Simulation summary

crystal  symmetry  functional  remark  result  lab value
ilmenite-type nickel titanate  -  DFT-PBEsol  without LO-TO splitting  highest phonon wavenumber at q = 0 (without LO–TO splitting) 655 cm⁻¹  highest zone-centre phonon 705 cm⁻¹ (powder, Raman spectroscopy)
spinel cadmium chromium selenide  Fd3̄m, No. 227  DFT (r2SCAN)  -  Cr spin magnetic moment ms 2.95 μ_B  -
BaSi2O5  Pnma  HSE06+D3  -  a 13.430 angstrom; unit-cell parameter b 7.636 angstrom; lattice constant c 4.573 angstrom  a = 13.512, b = 7.69, c = 4.634 Å (diffraction, on the paper's own axes)
MgAl2O4 spinel  Fd-3m  LAK  -  c33 290 GPa; c44 159 GPa; c66 159 GPa  C44 154.8 GPa (spinel, 293 K)
manganese aluminate spinel  Fd3̄m, No. 227  r²SCAN+D3  D3 may have made this false  compression modulus 204 GPa  bulk modulus 200 GPa (single crystal, Brillouin scattering)
γ-germanium nitride  -  DFT (r2SCAN)  -  compression modulus 243 GPa  bulk modulus 295 GPa (powder, high-pressure equation of state)
EuMg₂Sb₂  P3̄m1, No. 164  HSE06, corrected for spin-orbit coupling  -  formation energy from the elements -0.89 eV atom⁻¹  -
potassium chloride  -  rev-vdW-DF2  -  V/N 30.7 A^3/atom  volume 31.15 Å³/atom (diffraction)